Computed values

Task: estimate the MACE-MPA-0 (machine-learned potential) result for CrTi₂HfC₂N₂ (space group Cm) (periodic 4/4 multilayer).
Answer: volume per atom 10.1 A^3/atom

Task: estimate the SevenNet-0 (machine-learned potential) result for ordered PbSe₀.₅S₀.₅ (space group R3̄m) (periodic 1/1 multilayer).
Answer: volume per atom 28.6 A^3/atom

Q: What does HSE give for ordered IrRh₂Al₁.₅Ga₁.₅ (space group Pmmm) (periodic 2/2 multilayer)?
A: The volume per atom is 13.4 A^3/atom.

Task: estimate the GGA-PBEsol result for ZrSnGe₂O₈ (space group Cmmm) (periodic 1/1 multilayer).
Answer: volume per atom 11.0 A^3/atom

Task: estimate the SevenNet-l3i5 (machine-learned potential) result for TiCo₂As₂ (space group P3̄m1).
Answer: volume per atom 14.8 A^3/atom

Experiment gives PdSn4 (Ccce) a volume of 23.55 Å³/atom (diffraction).
Task: estimate the SCAN result for PdSn₄ (space group Ccce).
Answer: volume per atom 23.9 A^3/atom

As measured, CaIrO3 (Cmcm) has a volume of 11.34 Å³/atom (diffraction).
Q: What does SevenNet-l3i5 (machine-learned potential) give for post-perovskite calcium iridate?
A: The volume per atom is 11.7 A^3/atom.

Q: What does PET-MAD-S 1.6 (machine-learned potential) give for Os₄Al (space group I4/m)?
A: The volume per atom is 14.0 A^3/atom.

Q: What does GGA-PBEsol give for Ba2CaMgCd2Sb2As2 (space group Cm)?
A: The volume per atom is 28.8 A^3/atom.

Task: estimate the vdW-DF2 result for BaPb2 (space group P-3m1).
Answer: volume per atom 42.5 A^3/atom

Q: What does PET-MAD-S 1.6 (machine-learned potential) give for Sc2SeSF2 (space group P21/m) (2 + 2 superlattice)?
A: The volume per atom is 14.5 A^3/atom.

Q: What does GGA-PBEsol give for ordered Ni₃Si₀.₅Ge₀.₅ (space group Fm3̄m) (periodic 1/1 multilayer)?
A: The volume per atom is 10.7 A^3/atom.

Q: What does GGA-PBEsol give for W₃Au (space group Pm3̄n)?
A: The volume per atom is 15.8 A^3/atom.

Measurements on GeS2 (I-42d) find a volume of 22.88 Å³/atom (diffraction).
Q: What does rVV10 give for 1T-germanium(IV) sulfide?
A: The volume per atom is 20.4 A^3/atom.

In the lab, Nb3Sn (Pm-3n) shows a volume of 18.33 Å³/atom (diffraction).
Q: What does SevenNet-l3i5 (machine-learned potential) give for A15 Nb3Sn (space group Pm-3n)?
A: The volume per atom is 19.0 A^3/atom.

Q: What does HSE give for ordered Cs₀.₅Rb₀.₅HTe (space group Pm) (periodic 1/1 multilayer)?
A: The volume per atom is 38.7 A^3/atom.